Q: What does PET-OMat-S (machine-learned potential) give for CHfN4Ti4 [R3m, no. 160]?
A: The C44 is 171.4 GPa.

Experiment gives W (Im-3m) a C44 of 151 GPa (bcc, single crystal, 298 K), a Poisson's ratio of 0.27 (298 K, typical handbook value, wrought metal), a longitudinal speed of sound of 5.41 km/s (bulk (plate) velocity, drawn), a transverse speed of sound of 2.89 km/s (polycrystal, 295 K) and a Debye temperature of 310 K (3-layer polytype, calorimetric, fitted where Cm = half of 3R).
Q: What does revTPSS give for W?
A: The C44 is 162.1 GPa, the polycrystalline Poisson's ratio ν (Hill average) is 0.285, the longitudinal acoustic velocity (polycrystalline average) is 5.329 km s⁻¹, the S-wave velocity of the polycrystalline material is 2.924 km s⁻¹ and the Debye temperature from elastic constants is 386.5 K.

Task: estimate the PET-OMAD-S (machine-learned potential) result for Ag2Au5 [R-3m, no. 166].
Answer: C44 21.40 GPa, polycrystalline Poisson's ratio ν (Hill average) 0.414, longitudinal acoustic velocity (polycrystalline average) 3.285 km s⁻¹, S-wave velocity of the polycrystalline material 1.258 km s⁻¹ and Debye temperature from elastic constants 165.7 K

Task: estimate the PET-OMat-S+D3(BJ) (machine-learned potential) result for In2SSe [P-6m2, no. 187].
Answer: C44 10.36 GPa and polycrystalline Poisson's ratio ν (Hill average) 0.278

Task: estimate the MACE-MPA-0 (machine-learned potential) result for CuZnPb2O6 [R3].
Answer: C44 26.37 GPa, polycrystalline Poisson's ratio ν (Hill average) 0.380, longitudinal acoustic velocity (polycrystalline average) 4.434 km s⁻¹, S-wave velocity of the polycrystalline material 1.954 km s⁻¹ and Debye temperature from elastic constants 282.7 K

Task: estimate the DFT-PBE result for PbSeTeZn [P3m1, no. 156].
Answer: C44 -4.08 GPa

Q: What does PET-MAD-S 1.6 (machine-learned potential) give for Ti2Si2MoC5 [R3m]?
A: The C44 is 68.51 GPa.

Task: estimate the PET-OMAD-S (machine-learned potential) result for CdSe4TiZn [I-4, no. 82].
Answer: C44 14.29 GPa, polycrystalline Poisson's ratio ν (Hill average) 0.316, longitudinal acoustic velocity (polycrystalline average) 3.051 km s⁻¹, S-wave velocity of the polycrystalline material 1.583 km s⁻¹ and Debye temperature from elastic constants 179.7 K

Experimentally, HgSe (F-43m) has a Poisson's ratio of 0.361 (isotropic average of measured elastic constants) and a Debye temperature of 151 K.
Task: estimate the Stillinger-Weber (force field) result for wurtzite HgSe [P63mc].
Answer: C44 17.02 GPa, polycrystalline Poisson's ratio ν (Hill average) 0.337, longitudinal acoustic velocity (polycrystalline average) 3.050 km s⁻¹, S-wave velocity of the polycrystalline material 1.511 km s⁻¹ and Debye temperature from elastic constants 166.0 K

Q: What does PET-OMat-S (machine-learned potential) give for CoNi4Si10 [I4/mmm, no. 139]?
A: The C44 is 56.82 GPa, the polycrystalline Poisson's ratio ν (Hill average) is 0.360, the longitudinal acoustic velocity (polycrystalline average) is 6.484 km s⁻¹, the S-wave velocity of the polycrystalline material is 3.031 km s⁻¹ and the Debye temperature from elastic constants is 430.5 K.

Task: estimate the PET-OMat-S (machine-learned potential) result for CdTe2Zn [P3m1, no. 156].
Answer: C44 14.53 GPa

Q: What does PET-OMAD-S (machine-learned potential) give for As2Ga3P [I-4m2, no. 119]?
A: The C44 is 50.11 GPa, the polycrystalline Poisson's ratio ν (Hill average) is 0.263, the Vickers hardness predicted by an empirical model is 5.807 GPa, the longitudinal acoustic velocity (polycrystalline average) is 4.917 km s⁻¹, the S-wave velocity of the polycrystalline material is 2.787 km s⁻¹ and the Debye temperature from elastic constants is 330.3 K.

Task: estimate the DFT-PBEsol result for Cd4Hg2Se3Te3 [P3m1, no. 156] (remark: doubtful).
Answer: C44 11.76 GPa, polycrystalline Poisson's ratio ν (Hill average) 0.374, longitudinal acoustic velocity (polycrystalline average) 3.106 km s⁻¹, S-wave velocity of the polycrystalline material 1.395 km s⁻¹ and Debye temperature from elastic constants 148.6 K

Q: What does EAM (force field) give for AgAlCo [P3m1, no. 156]?
A: The C44 is 41.14 GPa, the polycrystalline Poisson's ratio ν (Hill average) is 0.343, the longitudinal acoustic velocity (polycrystalline average) is 5.209 km s⁻¹, the S-wave velocity of the polycrystalline material is 2.544 km s⁻¹ and the Debye temperature from elastic constants is 345.5 K.

Q: What does MACE-MPA-0 (machine-learned potential) give for C2NbSi [P3m1, no. 156]?
A: The C44 is 41.78 GPa.

Q: What does rigid-ion Morse (force field) give for Mg4O5Zn [I4/m, no. 87]?
A: The C44 is 108.5 GPa, the polycrystalline Poisson's ratio ν (Hill average) is 0.251, the longitudinal acoustic velocity (polycrystalline average) is 8.519 km s⁻¹, the S-wave velocity of the polycrystalline material is 4.915 km s⁻¹ and the Debye temperature from elastic constants is 769.0 K.

Q: What does DFT (r2SCAN) give for spinel N4SiSn2?
A: The C44 is 183.5 GPa, the polycrystalline Poisson's ratio ν (Hill average) is 0.218, the Vickers hardness predicted by an empirical model is 24.06 GPa, the longitudinal acoustic velocity (polycrystalline average) is 8.123 km s⁻¹, the S-wave velocity of the polycrystalline material is 4.876 km s⁻¹ and the Debye temperature from elastic constants is 713.9 K.

Q: What does DFT-PBE give for LaTe [Fm-3m, no. 225] (cell parameters taken from YTe)?
A: The C44 is 3.18 GPa.

Q: What does MACE-MPA-0 (machine-learned potential) give for In5AlP4As2 [P3m1]?
A: The C44 is 24.28 GPa, the polycrystalline Poisson's ratio ν (Hill average) is 0.313, the Vickers hardness predicted by an empirical model is 4.095 GPa, the longitudinal acoustic velocity (polycrystalline average) is 4.672 km s⁻¹, the S-wave velocity of the polycrystalline material is 2.438 km s⁻¹ and the Debye temperature from elastic constants is 272.3 K.

Task: estimate the PET-OMAD-S (machine-learned potential) result for HfTa5C6 [P-3m1].
Answer: C44 214.3 GPa, polycrystalline Poisson's ratio ν (Hill average) 0.265, longitudinal acoustic velocity (polycrystalline average) 5.973 km s⁻¹, S-wave velocity of the polycrystalline material 3.375 km s⁻¹ and Debye temperature from elastic constants 500.7 K

Q: What does PET-OMat-S (machine-learned potential) give for CuAu-ordered AlGaN2?
A: The C44 is 159.6 GPa.

Task: estimate the DFT-PBEsol result for NaCl-type InP.
Answer: C44 28.04 GPa

Q: What does SevenNet-l3i5+D3(BJ) (machine-learned potential) give for YGaO3 [R32]?
A: The C44 is 57.07 GPa, the polycrystalline Poisson's ratio ν (Hill average) is 0.332, the longitudinal acoustic velocity (polycrystalline average) is 6.615 km s⁻¹, the S-wave velocity of the polycrystalline material is 3.321 km s⁻¹ and the Debye temperature from elastic constants is 481.2 K.

Task: estimate the DFT-PBEsol result for AlMoOs2 [Fm-3m, no. 225].
Answer: C44 148.2 GPa, polycrystalline Poisson's ratio ν (Hill average) 0.323, longitudinal acoustic velocity (polycrystalline average) 5.624 km s⁻¹, S-wave velocity of the polycrystalline material 2.876 km s⁻¹ and Debye temperature from elastic constants 395.8 K

Task: estimate the MACE-MPA-0 (machine-learned potential) result for Mn3Cu3SbP2 [P-6] (remark: not the ground state).
Answer: C44 25.02 GPa

Q: What does DFT (LDA) give for InGaSe2 [R3m]?
A: The C44 is 10.93 GPa.

Q: What does PET-OMat-S+D3(BJ) (machine-learned potential) give for Mg2STe [P3m1, no. 156]?
A: The C44 is 11.20 GPa, the polycrystalline Poisson's ratio ν (Hill average) is 0.371, the longitudinal acoustic velocity (polycrystalline average) is 4.403 km s⁻¹, the S-wave velocity of the polycrystalline material is 1.992 km s⁻¹ and the Debye temperature from elastic constants is 222.5 K.

Task: estimate the DFT-PBE result for AuZn [Pm-3m] (on the lattice of CuZn).
Answer: C44 136.5 GPa and polycrystalline Poisson's ratio ν (Hill average) 0.413

Q: What does MACE-MPA-0 (machine-learned potential) give for PbMgS2 [R-3m]?
A: The C44 is 40.56 GPa, the polycrystalline Poisson's ratio ν (Hill average) is 0.274, the longitudinal acoustic velocity (polycrystalline average) is 4.310 km s⁻¹, the S-wave velocity of the polycrystalline material is 2.406 km s⁻¹ and the Debye temperature from elastic constants is 283.1 K.

Task: estimate the PET-OMat-S+D3(BJ) (machine-learned potential) result for In4Se3S [P3m1].
Answer: C44 9.52 GPa

Task: estimate the DFT (r2SCAN) result for CaGeMg [F-43m, no. 216].
Answer: C44 25.37 GPa, polycrystalline Poisson's ratio ν (Hill average) 0.217, longitudinal acoustic velocity (polycrystalline average) 5.458 km s⁻¹, S-wave velocity of the polycrystalline material 3.282 km s⁻¹ and Debye temperature from elastic constants 365.6 K

Q: What does PET-OMat-S (machine-learned potential) give for CdGeMgO6Pb [R3, no. 146]?
A: The C44 is 53.79 GPa, the polycrystalline Poisson's ratio ν (Hill average) is 0.302, the longitudinal acoustic velocity (polycrystalline average) is 5.572 km s⁻¹, the S-wave velocity of the polycrystalline material is 2.969 km s⁻¹ and the Debye temperature from elastic constants is 430.3 K.